Calculated properties

We ran r²SCAN+SOC on ordered SnS<sub>0.25</sub>Te<sub>0.75</sub> (R-3m) (+2% strain applied along the [11-20] axis) and found that its strain energy per atom is 1.939 meV atom⁻¹ and its uniaxial stress (tension positive) is 1.017 GPa.
We ran DFT (r2SCAN) on Ga<sub>4</sub>SrO<sub>7</sub> (C2/c) and found that its volume per atom is 14.2 Å³/atom. Measurements on Ga4SrO7 (C2/c) find a volume of 14.11 Å³/atom (diffraction).
We ran DFT (r2SCAN) on AgLaMg<sub>2</sub>F<sub>8</sub> (I4/mmm) (remark: doubtful) and found that its harmonic mean of the directional hole effective masses is 6.843 m0.
We ran SevenNet-l3i5 (machine-learned potential) on CrRu2Ga (Fm-3m) (remark: without LO-TO splitting) and found that its highest Γ-point phonon frequency is 228 1/cm.
When HfHgSe2 (P3m1) is calculated with RPA@r²SCAN, the enthalpy of formation is -1.07 eV/atom.
When In<sub>2</sub>Pd (Fm-3m) is calculated with DFT (r2SCAN), the lowest zone-center optical phonon frequency (negative if imaginary) is 128.4 1/cm, the λ<sub>ep</sub> is 0.354 and the mean free path of electrons at 300 K is 15.96 nm.
When W2RuAl3 (P63/mmc) is calculated with hybrid DFT (HSE06), the calculated electronic band gap is 0.00 eV.
We ran PBEsol+DMFT on MgAg2TiSe4 (I-4) (+2.25% shear strain between [110] and [001]) and found that its largest persistent d-electron local moment in the paramagnet is 0.053 μ_B and its largest instantaneous d-shell moment m<sub>inst</sub> is 1.492 μ_B.